Calculated properties

When Bi15Te17Y16 in P-42m is calculated with r2SCAN+rVV10, the total magnetic moment per atom is 0.0 μB/atom. We ran HSE06 on m-LaNbO4 and found that its calculated electronic band gap is 5.3 eV. Experiment gives it a band gap of 4.35 eV (monoclinic fergusonite, powder, UV-vis diffuse reflectance). When C6Ca2Pd in P-3m1 is calculated with r²SCAN, the volume per atom is 14 A^3/atom. We ran r²SCAN on Hf2Si2Ti in P4/mbm and found that its total magnetic moment per atom is 0.0 μB/atom. We ran PBEsol on CrSiW in I4/mmm and found that its compression modulus is 220 GPa. When the (100) face of Cd2O7Ta2 in Fd-3m is calculated with r²SCAN (remark: may be polar), the surface energy γ is 1.5 J/m2. When AlLiMg2Se3Te in Pmn2_1 is calculated with r2SCAN+rVV10, the E_f is -1.2 eV/atom. We ran HSE06 on AlGeLaO6Sr in F-43m and found that its E_f is -2.9 eV/atom. When HfO6SrTe in P312 is calculated with PBE0, the E_f is -2.4 eV/atom. When O6SnTa2 in Pnma is calculated with r²SCAN, the total magnetic moment per atom is 0.0 μB/atom. We ran r2SCAN+rVV10 on Y3RhC4 in Immm and found that its calculated density is 6.27 g cm⁻³, its cohesive energy per atom is 6.69 eV/atom and its DOS(EF) is 0.424 per eV per atom. When GaNbO48Si22 in P1 is calculated with r2SCAN+rVV10, the E_f is -3.0 eV/atom.